Within r2SCAN, a (100)-oriented Ba<sub>2</sub>InSn surface (space group P2<sub>1</sub>/m) (terminated by Sn over Ba, from the bulk band edges) is found to have an ionization energy of 3.12 eV.
Within r2SCAN, a (010)-oriented Al<sub>2</sub>GeO<sub>4</sub>F<sub>2</sub> surface (space group Pnma) (terminated by F over AlO, from the bulk band edges) is found to have an ionization energy of 9.97 eV.
a (101)-oriented AgGaTeS surface (space group I2<sub>1</sub>2<sub>1</sub>2<sub>1</sub>) (terminated by Te over Ga, from the bulk band edges) was studied in HSE06, where its ionization energy equals 5.83 eV.
The (311) surface of Co<sub>3</sub>S<sub>4</sub> (cobalt(II,III) sulfide) (space group Fd-3m) (terminated by 2 S (out of 3 S) over S, from the bulk band edges) was studied in r2SCAN, where its ionization energy equals 5.60 eV.
a (101)-oriented Ge<sub>3</sub>Si surface (space group P-4m2) (terminated by a half-occupied layer of Ge over GeSi, from the bulk band edges) was studied in r2SCAN, where its ionization energy equals 4.83 eV.
Within HSE06, the (100) surface of mitscherlichite (K<sub>2</sub>CuCl<sub>4</sub>·2H<sub>2</sub>O) (terminated by 2 Cl over 2 H, from the bulk band edges) is found to have an ionization energy of 8.69 eV.
Within r2SCAN+U, the (10-14) surface of MnSiF<sub>6</sub> (manganese fluosilicate) (space group R-3) (terminated by F over F and MnSiF<sub>2</sub>, from the bulk band edges) is found to have an ionization energy of 8.50 eV.
Within r2SCAN+U, a (001)-oriented Ag<sub>2</sub>Co<sub>3</sub>(P<sub>2</sub>O<sub>7</sub>)<sub>2</sub> surface (space group P-1) (terminated by O over Ag, from the bulk band edges) is found to have an ionization energy of 6.48 eV.
a (110)-oriented Ba<sub>3</sub>S<sub>4</sub>I<sub>2</sub> surface (space group C2/c) (terminated by I over S, from the bulk band edges) was studied in r2SCAN+rVV10, where its ionization energy equals 5.51 eV.
Within HSE06, the (101) surface of alpha-SnSe (space group Pnma) (ending in half a plane of Sn over Sn, from the bulk band edges) is found to have an ionization energy of 4.81 eV. Experimentally, SnSe (orthorhombic (GeS-type, Pnma)) has an ionisation energy of 4.92 eV ((100) face, XPS secondary cut-off).
Within HSE06, a (010)-oriented Sr<sub>2</sub>Mn<sub>2</sub>O<sub>5</sub> surface (space group Pbam) (terminated by O over Sr, from the bulk band edges) is found to have an ionization energy of 5.91 eV.
Within HSE06, the (101) surface of C11H18CdO10 (space group P-1) (ending in H (out of CdC11H5O5) over half a plane of H, O, 2 H, 2 H, half a plane of H, 2 O, CdC11H4O5 (out of CdC11H5O5) and 3 H, from the bulk band edges) is found to have an ionization energy of 5.91 eV.